1. Al4NAs2Sb (Pmm2): PET-OMAD-S (machine-learned potential) VRH shear modulus G 31.44 GPa, VRH-averaged elastic modulus E 83.25 GPa, Poisson's ratio (Voigt–Reuss–Hill average) 0.324, longitudinal acoustic velocity (polycrystalline average) 5.448 km s⁻¹, polycrystalline transverse sound velocity 2.779 km s⁻¹, elastic Debye temperature θ_D 341.1 K
2. tantalum molybdenum vanadium carbide (Ta2MoVC4) (R-3m): PET-OMAD-S (machine-learned potential) VRH shear modulus G 161.9 GPa, VRH-averaged elastic modulus E 413.0 GPa, elastic modulus C11 513.7 GPa, elastic modulus C12 186.3 GPa, elastic modulus C13 224.5 GPa, elastic modulus C33 461.6 GPa
3. Hf4SSe7 (Cm): MACE-MPA-0+D3(BJ) (machine-learned potential) VRH shear modulus G 26.48 GPa, VRH-averaged elastic modulus E 63.05 GPa, Poisson's ratio (Voigt–Reuss–Hill average) 0.190
4. manganese iridium platinum nitride (Mn6IrPtN2) (P4/mmm): PET-OMat-S (machine-learned potential) VRH shear modulus G 59.22 GPa, VRH-averaged elastic modulus E 145.6 GPa, elastic modulus C11 153.6 GPa, elastic modulus C12 62.18 GPa, elastic modulus C13 48.01 GPa, elastic modulus C33 183.1 GPa
5. CSi3 (P-4m2): GFN1-xTB (tight binding) VRH shear modulus G 67.34 GPa, VRH-averaged elastic modulus E 172.1 GPa, elastic modulus C11 221.6 GPa, elastic modulus C12 73.56 GPa, elastic modulus C13 94.73 GPa, elastic modulus C33 192.5 GPa
6. GeSi7 (I-42m): GFN1-xTB (tight binding) VRH shear modulus G 44.99 GPa, VRH-averaged elastic modulus E 114.0 GPa, elastic modulus C11 125.9 GPa, elastic modulus C12 59.54 GPa, elastic modulus C13 59.86 GPa
7. Sr2ZrTiO6 (P4/mmm): SevenNet-l3i5 (machine-learned potential) VRH shear modulus G 90.88 GPa, VRH-averaged elastic modulus E 229.3 GPa, elastic modulus C11 278.3 GPa, elastic modulus C12 117.4 GPa, elastic modulus C13 85.86 GPa, elastic modulus C33 306.8 GPa
8. graphite (carbon) (P63/mmc): optB88-vdW VRH shear modulus G 119.0 GPa, VRH-averaged elastic modulus E 288.2 GPa, elastic modulus C11 1033 GPa, elastic modulus C12 186.3 GPa, elastic modulus C13 -13.05 GPa, elastic modulus C33 68.57 GPa; vs observed: shear modulus = 9.7 GPa (graphite, polycrystal, 298 K, isotropic graphite, extrapolated to zero porosity), Young's modulus = 1000 GPa (graphite, single crystal, whisker, tensile along whisker axis), C11 = 1060 GPa (graphite, single crystal, 293 K), C12 = 139 GPa (single crystal, 300 K), C13 = 15 GPa (graphite, single crystal, 293 K), C33 = 36.5 GPa (graphite, single crystal, 293 K)
9. Y-Ag-Mg compound YAgMg (P-62m): PET-MAD-S 1.6 (machine-learned potential) VRH shear modulus G 14.82 GPa, VRH-averaged elastic modulus E 40.49 GPa, elastic modulus C11 67.39 GPa, elastic modulus C12 48.51 GPa, elastic modulus C13 42.81 GPa, elastic modulus C33 54.78 GPa
10. cubic CsHgCl3 (Pm-3m): PBE VRH shear modulus G 10.08 GPa, VRH-averaged elastic modulus E 27.04 GPa, elastic modulus C11 44.04 GPa, elastic modulus C12 20.70 GPa, elastic modulus C44 9.14 GPa, Poisson's ratio (Voigt–Reuss–Hill average) 0.342
11. Fe4GaAlB4 (Cmmm): MACE-MPA-0 (machine-learned potential) VRH shear modulus G 130.1 GPa, VRH-averaged elastic modulus E 320.4 GPa
12. Al5NP3As (Imm2): PBEsol VRH shear modulus G 48.39 GPa, VRH-averaged elastic modulus E 124.1 GPa, Poisson's ratio (Voigt–Reuss–Hill average) 0.283, hardness (Vickers, empirical estimate) 7.306 GPa, longitudinal acoustic velocity (polycrystalline average) 7.455 km s⁻¹
13. cadmium sulfide (P63mc), on the lattice of CdSe: MACE-MPA-0 (machine-learned potential) VRH shear modulus G 16.78 GPa, VRH-averaged elastic modulus E 41.11 GPa, elastic modulus C11 47.97 GPa, elastic modulus C12 16.00 GPa, elastic modulus C13 10.63 GPa, elastic modulus C33 53.86 GPa; vs observed: unstrained CdS (P63mc): Young's modulus = 45 GPa, C33 = 93.7 GPa (300 K); unstrained CdS (hexagonal, P63mc): shear modulus = 15 GPa (polycrystal, 293 K), C11 = 87 GPa (single crystal, 298 K), C13 = 46.2 GPa (single crystal); unstrained CdS (wurtzite, P63mc): C12 = 50.4 GPa
14. cadmium zinc telluride (CdZnTe2) (P3m1): PBEsol VRH shear modulus G 17.53 GPa, VRH-averaged elastic modulus E 46.49 GPa, elastic modulus C11 67.37 GPa, elastic modulus C12 33.87 GPa, elastic modulus C13 28.29 GPa
15. In4Te2SeS (Pm): PBE+D3(BJ) VRH shear modulus G 12.86 GPa, VRH-averaged elastic modulus E 32.94 GPa, Poisson's ratio (Voigt–Reuss–Hill average) 0.281
16. B3 silver chloride: rev-vdW-DF2 VRH shear modulus G 0.49 GPa, VRH-averaged elastic modulus E 1.47 GPa, elastic modulus C11 33.82 GPa, elastic modulus C12 33.49 GPa, elastic modulus C44 0.99 GPa; vs observed: AgCl (Fm-3m): Young's modulus = 20 GPa; AgCl (rock salt, Fm-3m): shear modulus = 8.1 GPa (300 K, Hill average of single-crystal constants, ultrasonic pulse)
17. Hf2GeSiO8 (I-4): SevenNet-l3i5+D3(BJ) (machine-learned potential) VRH shear modulus G 93.30 GPa, VRH-averaged elastic modulus E 247.2 GPa, elastic modulus C11 391.9 GPa, elastic modulus C12 189.3 GPa, elastic modulus C13 156.4 GPa, elastic modulus C33 341.6 GPa
18. ZrOS (P213): PET-OMAD-S (machine-learned potential) VRH shear modulus G 51.76 GPa, VRH-averaged elastic modulus E 137.8 GPa, elastic modulus C11 199.1 GPa, elastic modulus C12 105.2 GPa, elastic modulus C44 55.22 GPa, Poisson's ratio (Voigt–Reuss–Hill average) 0.332
19. 4H-Ge (P63/mmc): r2SCAN VRH shear modulus G 55.63 GPa, VRH-averaged elastic modulus E 133.5 GPa, elastic modulus C11 155.2 GPa, elastic modulus C12 40.50 GPa, elastic modulus C13 25.81 GPa; vs observed: Ge (Fd-3m): shear modulus = 52 GPa (300 K); Ge (cubic, Fd-3m): Young's modulus = 130.3 GPa (298 K)
20. wurtzite CdSe (P63mc): r2SCAN VRH shear modulus G 14.87 GPa, VRH-averaged elastic modulus E 40.69 GPa, elastic modulus C11 72.34 GPa, elastic modulus C12 44.15 GPa, elastic modulus C13 37.26 GPa; vs observed: shear modulus = 15.3 GPa, Young's modulus = 50 GPa, C11 = 74.1 GPa (hexagonal, single crystal, constant electric field), C12 = 46.1 GPa (wurtzite), C13 = 39.26 GPa (wurtzite, single crystal, 298 K, adiabatic)
21. Ti4Si3Ge (P2/m): PET-MAD-S 1.6 (machine-learned potential) VRH shear modulus G 39.86 GPa, VRH-averaged elastic modulus E 108.4 GPa, Poisson's ratio (Voigt–Reuss–Hill average) 0.360, longitudinal acoustic velocity (polycrystalline average) 6.118 km s⁻¹, polycrystalline transverse sound velocity 2.861 km s⁻¹, elastic Debye temperature θ_D 390.2 K
22. Fe-Mn-Zn compound FeMn3Zn4 (P4/mmm): PET-OMat-S (machine-learned potential) VRH shear modulus G 59.14 GPa, VRH-averaged elastic modulus E 148.4 GPa, elastic modulus C11 170.7 GPa, elastic modulus C12 38.30 GPa, elastic modulus C13 86.20 GPa, elastic modulus C33 147.3 GPa
23. yttrium scandium gallium nitride (Y2ScGaN4) (I4/mmm): SevenNet-l3i5 (machine-learned potential) VRH shear modulus G 96.28 GPa, VRH-averaged elastic modulus E 243.2 GPa, elastic modulus C11 309.9 GPa, elastic modulus C12 99.79 GPa, elastic modulus C13 120.5 GPa, elastic modulus C33 244.8 GPa
24. thorium bismuth nitride (Th2BiN2) (I4/mmm): PET-OMat-S (machine-learned potential) VRH shear modulus G 36.28 GPa, VRH-averaged elastic modulus E 92.14 GPa, elastic modulus C11 130.5 GPa, elastic modulus C12 63.85 GPa, elastic modulus C13 40.03 GPa, elastic modulus C33 80.13 GPa
25. cubic gallium phosphide: PBEsol VRH shear modulus G 52.96 GPa, VRH-averaged elastic modulus E 131.9 GPa, elastic modulus C11 135.8 GPa, elastic modulus C12 61.61 GPa, elastic modulus C44 67.21 GPa; vs observed: shear modulus = 58 GPa (zincblende, isotropic polycrystal average), Young's modulus = 140 GPa, C11 = 140.5 GPa (cubic), C12 = 62 GPa (cubic), C44 = 70.47 GPa (zincblende, single crystal, 300 K, n-type, 1-8e16 cm-3)
26. antifluorite magnesium germanide (Fm-3m): LDA VRH shear modulus G 46.22 GPa, VRH-averaged elastic modulus E 108.9 GPa, elastic modulus C11 118.5 GPa, elastic modulus C12 25.48 GPa, elastic modulus C44 46.04 GPa, Poisson's ratio (Voigt–Reuss–Hill average) 0.178; vs observed: shear modulus = 46.9 GPa (single crystal, isotropic average of measured single-crystal elastic constants), C11 = 117.9 GPa (sound velocities), C12 = 23 GPa, C44 = 46.5 GPa
27. AlBa2NbO6 (P4/mmm): r2SCAN VRH shear modulus G 112.7 GPa, VRH-averaged elastic modulus E 277.0 GPa, elastic modulus C11 321.1 GPa, elastic modulus C12 110.0 GPa, elastic modulus C13 110.0 GPa
28. magnesium zinc oxide (MgZnO2) (P3m1): PBE VRH shear modulus G 44.42 GPa, VRH-averaged elastic modulus E 118.9 GPa, structural energy difference relative to the I-42d form -12.90 meV per atom
29. W3Nb (P2/m): PET-OMAD-S (machine-learned potential) VRH shear modulus G 97.63 GPa, VRH-averaged elastic modulus E 260.1 GPa, Poisson's ratio (Voigt–Reuss–Hill average) 0.332, longitudinal acoustic velocity (polycrystalline average) 4.833 km s⁻¹, polycrystalline transverse sound velocity 2.424 km s⁻¹, elastic Debye temperature θ_D 320.5 K
30. tungsten molybdenum boride (WMoB4) (P-3m1), P-3m1 order with 0% unlike pairs: MACE-MPA-0 (machine-learned potential) VRH shear modulus G 190.4 GPa, VRH-averaged elastic modulus E 479.3 GPa, elastic modulus C11 607.0 GPa, elastic modulus C12 164.8 GPa, elastic modulus C13 209.9 GPa, elastic modulus C33 597.5 GPa
31. boron nitride (P-6m2): GFN1-xTB (tight binding) VRH shear modulus G 78.83 GPa, VRH-averaged elastic modulus E 195.6 GPa, elastic modulus C11 838.0 GPa, elastic modulus C12 238.9 GPa, elastic modulus C13 1.07 GPa; vs observed: BN (cubic, F-43m): shear modulus = 405 GPa (polycrystal, 298 K); BN (hexagonal, P63/mmc): Young's modulus = 84 GPa (ceramic, hot-pressed, parallel direction)
32. mercuric oxide (P3121): revPBE VRH shear modulus G 19.92 GPa, VRH-averaged elastic modulus E 52.00 GPa, relative energy vs. the sphalerite-type polymorph -89.77 meV per atom, polycrystalline transverse sound velocity 1.356 km s⁻¹, elastic Debye temperature θ_D 176.9 K